* jalpaite Ag₃CuS₂: vdW-DF-cx unit-cell edge length a 8.135 Å, lattice parameter c 12.536 Å [expt.: a = 8.671, c = 11.757 Å (diffraction)]
* La2 O2 Te1 (I4/mmm, tetragonal): vdW-DF3-opt2 unit-cell edge length a 4.109 Å, lattice parameter c 12.991 Å [expt.: a = 4.12, c = 13.1 Å (tetragonal)]
* Ga3 Nb5 (I4/mcm, tetragonal): r²SCANh unit-cell edge length a 10.304 Å, lattice parameter c 5.047 Å [expt.: a = 10.301, c = 5.06 Å (diffraction)]
* rock-salt CeS: vdW-DF3-opt2 unit-cell edge length a 5.651 Å [expt.: a = 5.79 Å (cubic)]
* B1 PbSe: SCAN unit-cell edge length a 6.151 Å [expt.: a = 6.14 Å (rock salt, 298 K)]
* C2 Lu1 Ni1 (Amm2, orthorhombic): r²SCAN+D3 unit-cell edge length a 3.437 Å, cell parameter along the b axis 4.445 Å, lattice parameter c 5.904 Å [expt.: a = 3.45, b = 4.479, c = 5.986 Å (295 K, powder X-ray diffraction, on the paper's own axes)]
* huebnerite MnWO₄: MS2 unit-cell edge length a 4.765 Å, cell parameter along the b axis 5.735 Å, lattice parameter c 4.978 Å, lattice angle β 91.22 degrees [expt.: a = 4.823, b = 5.753, c = 4.992 Å (monoclinic wolframite, 1.5 K, diffraction, on the paper's own axes)]
* Cu3 K3 S7 Th2 (Cmcm, orthorhombic): revPBE unit-cell edge length a 4.112 Å, cell parameter along the b axis 14.788 Å, lattice parameter c 24.910 Å
* In2 S6 Zn3 (P3m1, trigonal): DFT-r2SCAN unit-cell edge length a 3.876 Å, lattice parameter c 18.251 Å [expt.: a = 3.87, c = 18.9 Å (X-ray diffraction)]
* trirutile CoTa₂O₆: PBE+D3 (remark: D3 may have made this false) unit-cell edge length a 4.781 Å, lattice parameter c 9.151 Å [expt.: a = 4.736, c = 9.171 Å (diffraction)]
* SrFe12O19 (P63/mmc): DFT-PBE unit-cell edge length a 5.781 Å, lattice parameter c 22.830 Å [expt.: a = 5.876 Å (magnetoplumbite)]
* olivine-type Cd₂GeO₄ (Pnma, orthorhombic): r²SCAN0 unit-cell edge length a 11.114 Å, cell parameter along the b axis 6.556 Å, lattice parameter c 5.186 Å [expt.: a = 11.12, b = 6.57, c = 5.19 Å (diffraction, on the paper's own axes)]